DFT results

When PbCdSSe (space group R3m) ((11-20) plane strained biaxially by +3%) is calculated with DFT-PBEsol, the strain normal to the (11-20) plane is -2.819 %. We ran DFT-PBE on an atomically thin sheet of Bi2Te3 (bismuth(III) telluride) (-1% in-plane biaxial strain) and found that its energy relative to the unstrained cell is 1.475 meV/atom and its mean in-plane stress, positive in tension is -0.694 N/m. When In3GaTe2Se2 (space group P3m1) (+2% [1-100] uniaxial strain) is calculated with HSE06@PBE, the calculated smallest direct gap is 0.665 eV. When NiAl3 (nickel trialuminide) (space group R-3m) ((0001) plane strained biaxially by +1.5%) is calculated with DFT-PBEsol, the volume is 14 Å³/atom. When BaFCl (space group P4/nmm) is calculated with DFT-PBEsol, the hole mass (harmonic mean over directions) is 1.480 m_e. We ran rev-vdW-DF2 on YNbO4 (yttrium niobate) (space group P21) ((001) plane strained biaxially by -1%) and found that its mean electron effective mass is 1.65 m_e. We ran optB86b-vdW on VMoGe4 (space group P21/m) (-3% [100] uniaxial strain) and found that its density of states within about 0.4 eV of the Fermi level is 0.444 states/eV per atom. We ran WC on MgCdS2 (space group P3m1) (under an applied pressure of 4 GPa) and found that its calculated smallest direct gap is 2.123 eV. We ran DFT-r2SCAN on Cs2CdPbBr6 (space group P4/mmm) ((100) plane strained biaxially by -1.5%) and found that its calculated band gap is 1.1 eV. When MoReS4 (space group P-3m1) (under an applied pressure of 4 GPa) is calculated with DFT-PBE, the density of states within about 0.4 eV of the Fermi level is 0.424 states/eV per atom. When Ge4STeSe2 (space group Pm) is calculated with rVV10, the calculated band gap is 0.7 eV. When B2 TiPt (space group Pm-3m) (under an applied pressure of 3 GPa) is calculated with CHGNet 0.3.0 (machine-learned potential), the volume is 16 Å³/atom. As measured, TiPt (Pm-3m) at ambient pressure has a volume of 16.26 Å³/atom (diffraction). When Cs6AuCuO2 (space group P-6m2) (+0.5% biaxial strain in the (0001) plane) is calculated with DFT-PBEsol, the lattice constant a is 7.771 Å, the density is 4.978 g/cm³, the mean distance to the nearest neighbour is 2.986 Å, the shortest distance from Cs to its first shell of neighbours is 2.760 Å and the longest distance from Cs to its first shell of neighbours is 2.761 Å. When La2YAlO6 (space group P4/mmm) is calculated with DFT-PBE (remark: doubtful), the hole mass (harmonic mean over directions) is 0.676 m_e. We ran DFT-PBEsol on LaRuFe2O6 (space group R3) and found that its formation energy is -1.7 eV/atom. When Fe5Mn3 (space group Im-3m) is calculated with DFT (LDA) (remark: doubtful: it includes the strain energy of another functional's geometry), the formation energy is 0.1 eV/atom.